formula, space group, method, result, expt.
TiTa5W6, No. 71, DFT-r2SCAN, Ti 3d contribution to N(EF) in states per eV per Ti atom 1.17; Ta 5d contribution to N(EF) in states per eV per Ta atom 0.51; W 5d contribution to N(EF) in states per eV per W atom 0.90, -
potassium dichloroargentate (KAgCl2), No. 14, r²SCAN+rVV10 shifted to the HSE06 gap, refractive index in the long-wavelength limit 1.77; ion-clamped dielectric constant 3.15; real refractive index (589 nm) 1.81; long-wavelength birefringence 0.057; 589 nm birefringence 0.063; Abbe number 30, -
Ta3V3Ir2, No. 155, DFT-r2SCAN, E_form -0.53 eV per atom, -
LaMg5Sb4, No. 164, r²SCAN+rVV10, reflectivity for light of wavelength 450 nm 42 %; reflectivity for light of wavelength 550 nm 38 %; reflectivity for light of wavelength 633 nm 33 %; reflectivity for light of wavelength 650 nm 32 %, -
PaHSeBr, No. 160, r²SCAN+rVV10, E_form -1.33 eV per atom, -
Ca2Pd2Cd, No. 71, DFT-r2SCAN, DOS at the Fermi level 0.40 per eV per atom, -
Sr2FeSbO6, C2/m, r²SCAN+U, electron effective mass 2.40 m_e, -
Cs2InVI6, No. 12, r²SCAN+U+rVV10 shifted to the HSE06 gap, refractive index at 14° from [001] at a wavelength of 589 nm 3.13; RI at 589 nm (along b) 3.50; index of refraction at 589 nm along a principal axis tilted 21° from a 3.69, -
Zr2WMn3, R-3m, DFT-r2SCAN, unscreened intraband plasma energy 3.55 eV; minimum unscreened plasma energy over polarizations 3.19 eV; lowest bulk plasmon energy 9.99 eV; fraction of incident sunlight absorbed by an opaque specimen 42 %; visible light transmission (VLT) through a 10 nm film 16 %; hyperbolic bandwidth 0.00 eV, -
VNiRh2, No. 166, DFT-r2SCAN, shear elastic modulus 124 GPa; Young's modulus E 316 GPa; Poisson's ratio (μ) 0.28; mass density 10.3 g/cc; inverse volume compressibility 235 GPa; universal anisotropy factor AU 0.17, -
AgMgCr2O8, C2/m, DFT-r2SCAN, ⟨V_Bader⟩(Ag) 14.7 Å3; ⟨V_Bader⟩(Mg) 4.7 Å3; ⟨V_Bader⟩(Cr) 7.3 Å3; ⟨V_Bader⟩(O) 15.2 Å3, -
CoFeRh4S8, No. 216, DFT-r2SCAN, magnetic polarization J 0.049 T, -
CaMnO2, No. 11, r²SCAN+U, ⟨V_Bader⟩(Ca) 11.0 Å3; ⟨V_Bader⟩(Mn) 10.3 Å3; ⟨V_Bader⟩(O) 13.9 Å3, -
Ca2Pt4InGe3, P-4m2, DFT-r2SCAN, incompressibility 113 GPa, -
MgRhPdCu, No. 216, DFT-r2SCAN, rhodium 4d occupation number per atom 8.8; EF-referenced center of mass of the occupied Rh 4d partial DOS -1.74 eV; palladium 4d occupation number per atom 9.5; EF-referenced center of mass of the occupied Pd 4d partial DOS -2.83 eV; copper 3d occupation number per atom 9.7; EF-referenced center of mass of the occupied Cu 3d partial DOS -2.19 eV, -
Mg2SnSe4, Pnma, r²SCAN+rVV10, incompressibility 48 GPa, -
HfTiCuZn, No. 216, DFT-r2SCAN, Im ε_inter at ħω = 0.5 eV 31; Im ε_inter at ħω = 0.75 eV 31; Im ε_inter at ħω = 1 eV 28; Im ε_inter at ħω = 1.25 eV 27; Im ε_inter at ħω = 1.5 eV 21; Im ε_inter at ħω = 2 eV 13, -
Na2LiTlBr4, No. 63, r²SCAN+rVV10, effective mass of holes in the a direction 2.0 m_e; mh* (∥ c) 4.1 m_e; hole effective mass along [010] 4.3 m_e, -
Zr2TiNi3PdAs4, Pm, DFT-r2SCAN, zirconium 4d occupation number per atom 3.2; EF-referenced center of mass of the occupied Zr 4d partial DOS -3.09 eV; titanium 3d occupation number per atom 2.9; EF-referenced center of mass of the occupied Ti 3d partial DOS -2.23 eV; nickel 3d occupation number per atom 8.9; EF-referenced center of mass of the occupied Ni 3d partial DOS -2.27 eV, -
Tl3Ac2NpS6, No. 12, r²SCAN+rVV10, hole effective mass along [010] 13 m_e; hole mass 7° off the a-axis 17 m_e, -
RhIr3Si4, No. 6, DFT-r2SCAN, principal EFG component Vzz at the Rh site 5.24 ×10²¹ V/m²; EFG asymmetry parameter η at the Rh site 0.58, -
Sc5Au2Si2, Cmce, DFT-r2SCAN, ⟨V_Bader⟩(Sc) 11.7 Å3; ⟨V_Bader⟩(Au) 33.1 Å3; ⟨V_Bader⟩(Si) 27.0 Å3, -
LaPd8In2, No. 12, DFT-r2SCAN, La 5d contribution to N(EF) in states per eV per La atom 0.47; La 4f contribution to N(EF) in states per eV per La atom 0.028; Pd 4d contribution to N(EF) in states per eV per Pd atom 0.23; In 5s contribution to N(EF) in states per eV per In atom 0.11; In 5p contribution to N(EF) in states per eV per In atom 0.38, -
Cu2InAlSe2S2, No. 5, DFT-r2SCAN, S quadrupolar coupling magnitude 9.31 MHz; S NQR frequency ν_NQR (highest line) 5.11 MHz, -
LaSc2ZrO, No. 123, DFT-r2SCAN, reflectivity for light of wavelength 450 nm 56 %; reflectivity for light of wavelength 550 nm 60 %; reflectivity for light of wavelength 633 nm 59 %; reflectivity for light of wavelength 650 nm 59 %, -
EuSi(PO4)2, No. 12, DFT-r2SCAN, electron effective mass 0.53 m_e, -
strontium aluminate (SrAl2O4), No. 40, DFT-r2SCAN, average volume per atom 13.8 A^3/atom, SrAl2O4 (P21): volume = 13.71 Å³/atom (diffraction)
Zr6Mn7, C2/m, DFT-r2SCAN, ⟨V_Bader⟩(Zr) 18.2 Å3; ⟨V_Bader⟩(Mn) 17.8 Å3, -
K2FeF6, No. 12, r²SCAN+U, ⟨V_Bader⟩(K) 18.1 Å3; ⟨V_Bader⟩(Fe) 6.3 Å3; ⟨V_Bader⟩(F) 14.0 Å3, -
BaPb(BO3)2, No. 148, DFT-r2SCAN, calculated smallest direct gap 3.00 eV; calculated electronic band gap Eg with SOC included 2.53 eV, -
Zn3Al13, No. 38, DFT-r2SCAN, E_form 0.03 eV per atom, -
Ni5Zn2Sn, No. 139, DFT-r2SCAN, incompressibility 178 GPa, -